Calculated properties

Cd2La2Sb2N (I4/mmm) by PET-OMAD-S (machine-learned potential) => formation energy from the elements -0.66 eV/atom
Ta3W (Pm-3n) by HSEsol+SOC => V/N 17.4 Å3/atom
HfNbVN3 (Cm) by r2SCAN+SOC => density of states within about 0.2 eV of the Fermi energy 0.565 states/eV per atom
NaBiHf2O6 (R3) by r2SCAN meta-GGA => lowest q = 0 optical phonon frequency ν_opt (minus sign if imaginary) 100.5 cm-1
YNaSe2 (P-3m1) by PET-OMat-S+D3(BJ) (machine-learned potential) => formation energy from the elements -1.72 eV/atom
LiNbIrGa (F-43m) by r2SCAN meta-GGA => ρ 10.45 g/cm³, mean nearest-neighbour distance 2.653 angstrom, unit cell dimension a 6.126 angstrom, average distance from the Ga site to its 8 nearest neighbors 2.653 angstrom
InP (P-6m2) by PET-OMAD-S (machine-learned potential) => V/N 21.1 Å3/atom; vs measured: InP (F-43m): volume 25.03 Å³/atom (diffraction)
W2IrNi (Pmm2) by HISS => density of states within about 0.2 eV of the Fermi energy 0.439 states/eV per atom, average v_F 5.879 10⁵ m/s